First-principles data

PET-OMat-S (machine-learned potential) run on BeNa2S4Sn in I-4 finished: formation energy from the elements = -0.90 eV/atom
DFT-LDA run on AgPt6Sb in Fm-3m, on the lattice of Pt6CuSb finished: D(E) averaged from about 0.2 eV below to about 0.2 eV above EF = 0.702 states/eV per atom
GFN1-xTB (tight binding) run on C7Ge5Ti2 in R3m, -1.2% biaxial strain in the (0001) plane finished: ΔE vs. the undeformed cell = 3.834 meV/atom, mean in-plane stress σ∥ (positive = tensile) = -4.295 GPa
GGA-PBEsol run on Li2PtO3 (lithium platinate) in C2/m, at 5 GPa finished: total (electronic + ionic) dielectric constant = 15.4
r2SCAN meta-GGA run on HfZrIn in P4/nmm, -2.4% biaxial strain in the (110) plane finished: average volume per atom = 22.4 Å3/atom
r2SCAN meta-GGA run on Ga2Ir2Y in I4/mmm (remark: without LO-TO splitting) finished: highest Γ-point phonon frequency = 269 1/cm
DFT-LDA run on Sc2SnSe in R-3m finished: formation energy from the elements = -1.21 eV/atom
MACE-MPA-0+D3(BJ) (machine-learned potential) run on CaPbO3 (calcium metaplumbate) in C2/m finished: average volume per atom = 15.4 Å3/atom
r2SCAN meta-GGA run on FeRh2In in R-3m, -1% biaxial strain in the (0001) plane (remark: not the ground state) finished: theoretical band gap = 0.00 eV
r2SCAN meta-GGA run on Au2NiZn3 in P4/mmm finished: average volume per atom = 14.3 Å3/atom
PBEsol+SOC run on β-Fe2Ge finished: magnetization M = 1.14 μ_B/atom
LDA+SOC run on MoPd3 in R-3m finished: D(E) averaged from about 0.2 eV below to about 0.2 eV above EF = 1.031 states/eV per atom
GGA-PBEsol run on ordered Mg0.5Cd0.5Se in P-4m2, -0.75% biaxial strain in the (100) plane finished: average volume per atom = 26.9 Å3/atom
GGA-PBEsol run on Ru3Ir in Pmm2 finished: electron-phonon coupling strength λ = 0.406, electron mean free path λ (300 K) = 8.096 nm
DFT-LDA run on NiPd4 in I4/mmm, -2% uniaxial strain along [110] finished: magnetization M = 0.37 μ_B/atom
HISS run on Y6BiO12 in R-3, -2.4% uniaxial strain along [0001] finished: average volume per atom = 13.5 Å3/atom
r2SCAN meta-GGA run on AlAsIn2P2 in P-3m1 (remark: without LO-TO splitting) finished: highest Γ-point phonon frequency = 274 1/cm
TPSSh run on tiemannite (mercury(II) selenide), +2% biaxial strain in the (110) plane finished: average volume per atom = 30.9 Å3/atom; vs measured: unstrained HgSe (F-43m): volume 27.98 Å³/atom (diffraction)
GGA-PBEsol run on NbN (niobium(III) nitride) in I4_1md finished: average volume per atom = 10.7 Å3/atom; vs measured: NbN (Fm-3m): volume 10.47 Å³/atom (diffraction)
HSE06 hybrid DFT run on AgBaCl6 in R-3m finished: frequency of the lowest Γ-point optical mode (negative values denote imaginary frequencies) = -158.5 1/cm
GGA-PBEsol run on BiBrCaS2 in C2/m finished: K0 = 35 GPa
WC run on Ag8Pt in I4/mmm finished: theoretical band gap = 0.00 eV
BEEF-vdW run on HfSe2TaTe2 in P2/m finished: frequency of the lowest Γ-point optical mode (negative values denote imaginary frequencies) = 66.98 1/cm
r2SCAN meta-GGA run on Li3NbO4 in Imm2 finished: theoretical band gap = 3.80 eV